First-principles data

| compound | symmetry | system | observed | functional | remark | result |
|---|---|---|---|---|---|---|
| CdMgTe2 | P-4m2 | - | - | HSE06@PBE | - | calculated largest Eg near the Fermi energy 2.167 eV; calculated E_LUMO − E_HOMO 2.167 eV |
| SnSiO4 | P21212 | (010) surface, 4.9 Å film | - | LDA | - | ionisation energy 8.36 eV |
| SnSi5 | P-3m1 | B dopant on a Si site (B_Si) (site 4 of 5), 1 in 30 | - | r²SCAN | - | substitutional energy 0.11 eV |
| Sn5Ge3Si2 | Cm | Al dopant on a Sn site (Al_Sn) (next to 4 Sn), 1 in 15 | - | r²SCAN | - | cell parameter a 7.370 Å; cell parameter along the b axis 4.256 Å; cell length c 17.88 Å; ⟨dNN⟩ (dopant site, 4-fold coordination) 2.629 Å; relative variation of the volume per atom -1.503 % |
| AlGaAs2 | Cm | (010) surface, 9.9 Å film | - | HSE06@PBE | - | ionisation energy 5.66 eV |
| quartz (silica) | P3121 | (0001) surface, 9.2 Å film | SiO2 (quartz, P3121): mean surface energy = 0.78 J/m² (powder) | GGA-PBE | - | surface energy per unit area 2.22 J/m^2 |
| HgCd5S6 | Pm | - | - | GGA-PBEsol | - | average volume per atom 24.9 Å³ per atom |
| Si4GeC3 | P-43m | - | - | GGA-PBE | - | average volume per atom 12.9 Å³ per atom |
| Zn2SeTe | P3m1 | I dopant on a Te site (I_Te), 1 in 9 | undoped ZnSe0.5Te0.5 (alloy, F-43m): band gap = 2.12 eV | PBE+D3(BJ) | - | calculated largest Eg near the Fermi energy 0.717 eV; calculated E_LUMO − E_HOMO 0.000 eV |
| LiHS | Pmc21 | - | - | r²SCAN | - | calculated largest Eg near the Fermi energy 4.010 eV; calculated E_LUMO − E_HOMO 4.010 eV |
| rock-salt zirconium carbide | - | Ta dopant on a Zr site (Ta_Zr), 25% Ta | - | WC | - | DOS within ~0.4 eV of EF 0.220 states/eV per atom |
| Zr2Hf2N3 | R3m | (11-20) surface, 4.8 Å film | - | r²SCAN | - | DOS within ~0.2 eV of EF 0.719 states/eV per atom |
| Si6C5Sn | Pmm2 | - | - | r²SCAN | - | DOS within ~0.4 eV of EF 0.099 states/eV per atom |
| AgCo | R-3m | (11-20) surface, 4.0 Å film | - | GGA-PBE | - | magnetic moment 0.93 Bohr magnetons per atom |
| orthorhombic platinum silicide | - | - | volume = 14.79 Å³/atom (diffraction) | MACE-MPA-0 (machine-learned potential) | - | average volume per atom 15.2 Å³ per atom |
| rock-salt LiCl | Fm-3m | (110) surface, 20.0 Å film | - | PBE+D3(BJ) | - | CBM depth below vacuum 1.58 eV |
| Ti2CoNi3Si6 | Amm2 | neutral Ni vacancy (site 1 of 2), 24-atom cell, from the pure elements | - | GGA-PBEsol | - | defect formation energy 2.14 eV |
| MgO (magnesium oxide) | - | - | - | GGA-PBEsol | - | highest Γ-point phonon frequency of the simulation cell 540.5 cm^-1 |
| rock-salt PbSe | Fm-3m | (001) surface, 12.2 Å film | PbSe (Fm-3m): electron affinity = 4.2 eV | GGA-PBEsol | - | CBM depth below vacuum 3.61 eV |
| ZrHfMg2O6 | R3 | - | - | GGA-PBEsol | - | effective mass of electrons 2.20 mₑ |
| InGaScAlO6 | Cm | - | - | GGA-PBEsol | - | volumetric mass density 5.160 g/cm^3; avg. NN distance rNN 1.919 Å; cell parameter a 11.80 Å; cell parameter along the b axis 3.105 Å; cell length c 6.467 Å; conventional unit-cell parameter β 106.8 ° |
| Cu2LaSi2 | I4/mmm | (100) surface, 8.2 Å film | - | GGA-PBEsol | - | DOS within ~0.2 eV of EF 0.494 states/eV per atom |
| ZnGeNAs | P3m1 | - | - | GGA-PBE | - | cell parameter a 3.632 Å; cell length c 6.155 Å |
| WMoTe4 | Cm | sheet, 2 layers | - | r²SCAN | doubtful | ionisation energy 4.85 eV |